Computed values

DFT (PBEsol) run on ordered Ga₀.₅Al₀.₅N (space group #160) finished: formation energy = -1.06 eV per atom
SevenNet-l3i5 (machine-learned potential) run on ordered Zr₀.₅Ti₀.₅O₂ (space group #12) finished: formation energy = -3.15 eV per atom [measured: ZrTiO4 (alloy, Pbcn): formation enthalpy -2024 kJ/mol (298.15 K, oxide-melt solution calorimetry)]
r2SCAN+rVV10 run on Sn₃Ge₅S₄Se₄ (space group #6), atomically thin sheet, 1L finished: formation energy = -0.28 eV per atom
DFT (PBEsol) run on Rb2Cu2Ti2PN3 (space group Fmm2) finished: formation energy = -0.65 eV per atom
SevenNet-l3i5 (machine-learned potential) run on ZnLi (space group #221) finished: formation energy = -0.16 eV per atom
MACE-MPA-0 (machine-learned potential) run on Pb4SnTe2S3 (space group C2/m) finished: formation energy = -0.44 eV per atom
PBEsol+D3(BJ) run on BiSbSeTe2 (space group R3m) finished: formation energy = -0.21 eV per atom
DFT (PBE) run on PdTiSi₂ (space group #11) finished: formation energy = -0.49 eV per atom
PW91 run on WSTe (space group #164), atomically thin sheet, 1L (remark: doubtful: it includes the strain energy of another functional's geometry) finished: formation energy = -0.40 eV per atom
SevenNet-0 (machine-learned potential) run on KNaSbNbO₆ (space group #216) finished: formation energy = -2.01 eV per atom
DFT (PBEsol) run on Pd₂BaPAs (space group #123) finished: formation energy = -0.79 eV per atom
PBE+D3 run on 15R-ZnS (space group #160) (remark: doubtful: it includes the strain energy of another functional's geometry) finished: formation energy = -0.95 eV per atom [measured: ZnS (phase not stated): formation enthalpy -206 kJ/mol (298 K)]